Simulation summary

* manganese gallium nitride (Mn<sub>3</sub>GaN) (No. 221): PBEsol average volume per atom 10.3 Å³ per atom [experiment: volume 11.85 Å³/atom (diffraction)]
* AlC<sub>4</sub>SiTa<sub>6</sub> (No. 187): LDA density of states within about 0.4 eV of the Fermi energy 0.324 states/eV per atom